We ran PET-OMat (a learned potential that was trained on PBE), at its own relaxed structure and not DFT's on ScAu (Pm-3m) and found that its volume is 19.7 A^3/atom. Measurements on it find a volume of 19.14 Å³/atom (diffraction).